Calculations on C17H10N5O8Se4 (No. 2) (on the lattice of C17H10N5O8S4) with rVV10 yield an average nearest-neighbour interatomic distance of 1.252 Å and an average distance from the Se site to its 2 nearest neighbors of 1.894 Å. With GGA-PBEsol, we obtain for TaZnAl2 (I4/mmm) an elastic-constant Debye temperature T_D of 443.9 K. Calculations on Ge2Si2C (No. 44) with r²SCAN yield a formation energy from the elements of 0.38 eV per atom. With LDA, we obtain for O (No. 136) (at 4 GPa) a largest single-site spin moment (m_max) of 0.529 μ_B. With r²SCAN, we obtain for Rb2Pt3S4 (No. 69) (-1% biaxial strain in the (001) plane) an effective mass of electrons of 0.84 m0. With GGA-PBEsol, we obtain for MoCr8 (I4/mmm) a computed band gap of 0.00 eV. With PET-OMat-S (machine-learned potential), we obtain for NbNi5 (No. 12) (remark: without LO-TO splitting) a highest optical phonon frequency at Γ of 262 cm⁻¹. Calculations on TbPt4Au (No. 216) with PBEsol+SOC yield a density of states N(E) averaged over approximately E_F ± 0.2 eV of 1.711 states/eV per atom, a largest single-site spin moment (m_max) of 5.780 μ_B and a largest magnitude of the atomic orbital moment μ_L of 1.601 μ_B. Calculations on CH3Br (No. 14) with rVV10 yield an average distance from the Br site to its first coordination shell of 1.982 Å. Calculations on Si9C7 (No. 160) (at 1 GPa) with vdW-DF2 yield a computed band gap of 0.00 eV. Calculations on MgGa (No. 12) (+1.6% uniaxial strain along [001], other dimensions held) with GGA-PBEsol yield a density of states N(E) averaged over approximately E_F ± 0.2 eV of 0.389 states/eV per atom, an avg. Fermi velocity v_F of 10.56 10⁵ m/s, a strain-induced change in total energy of 1.242 meV/atom and an applied uniaxial stress (σ > 0 for tension) of 1.524 GPa. With GGA-PBEsol, we obtain for Cs2IrF6 (No. 225) (+2% biaxial strain in the (111) plane) a density of states N(E) averaged over approximately E_F ± 0.2 eV of 0.909 states/eV per atom, a spin polarization P close to the Fermi level of -99.54 %, a largest single-site spin moment (m_max) of 0.490 μ_B, a strain-induced change in total energy of 1.083 meV/atom and a mean in-plane stress (negative in compression) of 0.436 GPa. Calculations on CuCNS (No. 186) with SCAN+rVV10 yield a computed band gap of 2.16 eV. Experimentally, it has a band gap of 3.6 eV. Calculations on C22H32Te4 (No. 2) with PBEsol+D3(BJ) yield a hole effective mass m_h* harmonically averaged over directions of 1.141 m0. With GGA-PBEsol, we obtain for LaSH (No. 187) (at 9 GPa) a hole effective mass m_h* harmonically averaged over directions of 0.380 m0. Calculations on CsHg2InTe4 (No. 23) with HSE yield a computed band gap of 2.16 eV. With MACE-MPA-0 (machine-learned potential), we obtain for MnAu5Sb (P4/mmm) (remark: without LO-TO splitting) a highest optical phonon frequency at Γ of 148 cm⁻¹. With r²SCAN, we obtain for Ta3WTi2C6 (No. 164) (+1% uniaxial strain along [11-20]) a density of states N(E) averaged over approximately E_F ± 0.4 eV of 0.319 states/eV per atom, a strain-induced change in total energy of 1.680 meV/atom and an applied uniaxial stress (σ > 0 for tension) of 4.918 GPa. With Stillinger-Weber (force field), we obtain for Cd3Hg2Se4Te (No. 160) an elastic stiffness constant C44 of 20.90 GPa, a Poisson's ratio from the Hill-averaged bulk and shear moduli of 0.301, an isotropic aggregate V_P of 3.436 km s⁻¹, a polycrystalline transverse sound velocity of 1.833 km s⁻¹ and an elastic-constant Debye temperature T_D of 198.4 K. With HSE06+D3(BJ), we obtain for ZrTaSn2Te8 (No. 10) a computed band gap of 0.00 eV. Calculations on CuAu-ordered GaP0.5As0.5 (-1% biaxial strain in the (001) plane) with GW (G0W0 from PBE) yield a computed minimum direct band gap of 1.727 eV. Experimentally, GaP0.5As0.5 (alloy, F-43m) has a smallest direct gap of 2.04 eV (polycrystal, 1e+17 carriers per cm³, 300 K, electroreflectance). Calculations on ScHSSe (No. 36) (+3% biaxial strain in the (010) plane) with r2SCAN+D3(BJ) yield an atomic volume of 22.3 Å³/atom. Calculations on Ir4Rh4Zn4Al3Ga (No. 111) with r²SCAN yield an atomic volume of 13.4 Å³/atom. Calculations on Ga3AlPAs3 (No. 25) (+3% uniaxial strain along [100]) with PBEsol+D3(BJ) yield an atomic volume of 22.1 Å³/atom.